formula; symmetry; system; experiment; theory; remark; result
AlPt7Ge2; I4/mmm; -; -; PET-OMat-S (machine-learned potential); -; "isotropic shear modulus μ (Hill approximation) 58.48 GPa; E_Hill 158.9 GPa; elastic stiffness constant C11 247.8 GPa; elastic stiffness constant C12 168.9 GPa; elastic stiffness constant C13 157.3 GPa; elastic stiffness constant C33 223.3 GPa"
Sc2AgAsSe2; I-4m2; -; -; optB88-vdW; -; average volume per atom 28 Å³ per atom
MoHf2Se4Te2; P-6m2; lattice parameters set to W2MoSe4Te2 values; -; r2SCAN+rVV10; -; DOS within ~0.2 eV of EF 0.248 states/eV per atom
In2IBr; C2/m; -; -; r2SCAN-L; -; calculated bandgap 0.0 eV
In8AuAg3; Ibam; -; -; HSE06; -; DOS within ~0.4 eV of EF 0.316 states/eV per atom
AgPdV2S4; P312; -; -; PET-MAD-S 1.6 (machine-learned potential); -; average volume per atom 17 Å³ per atom
GaCdSbS; R3m; biaxially strained by +1.5% in the (11-20) plane; -; SevenNet-l3i5+D3(BJ) (machine-learned potential); -; average volume per atom 27 Å³ per atom
ordered SnS0.2Te0.8; R-3m; -; -; PBEsol; -; ΔHf -0.3 eV atom⁻¹
GaCo2V; Pm-3m; -; GaCo2V (Fm-3m): formation enthalpy -113.6 kJ/mol (powder, 298 K, high-temperature direct synthesis calorimetry); PBEsol; -; ΔHf -0.3 eV atom⁻¹
double perovskite TaAlSr2O6; -; +1% strain applied along the [110] axis; -; TPSSh; -; "strong-absorption onset (α = 10 μm⁻¹) 5.297 eV; reflectance R at λ = 589 nm 11.91 %; index of refraction at 589 nm 2.054; optical extinction coefficient at a wavelength of 589 nm 0.000; index of refraction at 193 nm 1.800; optical extinction coefficient at a wavelength of 193 nm 1.353"
RuCu3Al6; P3m1; -; -; r2SCAN; -; bulk modulus 126 GPa
U2Mn; P6/mmm; -; -; PBEsol; -; average volume per atom 16 Å³ per atom
MoNbSi2C4; P3m1; -; -; MS-PBEl; doubtful: it includes the strain energy of another functional's geometry; ΔHf 0.2 eV atom⁻¹
TiLu3O; Pm-3m; -; -; HSE06; -; "DOS within ~0.4 eV of EF 0.562 states/eV per atom; spin polarisation in the vicinity of the Fermi level -34.32 %; largest on-site spin moment 1.872 μB"
ordered Cd0.8Hg0.2Te0.4Se0.6; Cm; biaxially strained by +3% in the (100) plane; -; PBEsol; -; "elastic strain energy 11.81 meV/atom; average in-plane stress (tensile positive) 2.134 GPa"
AsOF; P2_1; biaxially strained by +0.5% in the (010) plane; -; rev-vdW-DF2; -; average volume per atom 17 Å³ per atom
TiHgCu2S4; I-42m; +2.25% strain applied along the [100] axis; -; WC; -; "elastic strain energy 1.098 meV/atom; tension-positive uniaxial stress 0.781 GPa"
Mn4Fe3Ni; P-4m2; -; -; PBEsol; doubtful; magnetization M 0.3 μ_B/atom
BiAu3Te4; C2/m; -; -; PET-OMAD-S (machine-learned potential); -; ΔHf -0.1 eV atom⁻¹
IrTl4S4; C2/m; -; -; vdW-DF-cx; -; calculated bandgap 0.0 eV
Ga6Ta5; Cmmm; at 5 GPa; -; r2SCAN; -; calculated bandgap 0.0 eV
CdBa2As2; Ibam; lattice parameters set to Ba2MgAs2 values; -; PBEsol; -; CBM effective mass 0.47 m0
Ge3Te4; R-3m; -; -; rev-vdW-DF2; -; average volume per atom 28 Å³ per atom
HfSi; Fm-3m; -; HfSi (Pnma): volume 16.97 Å³/atom (diffraction); MACE-MPA-0 (machine-learned potential); -; average volume per atom 19 Å³ per atom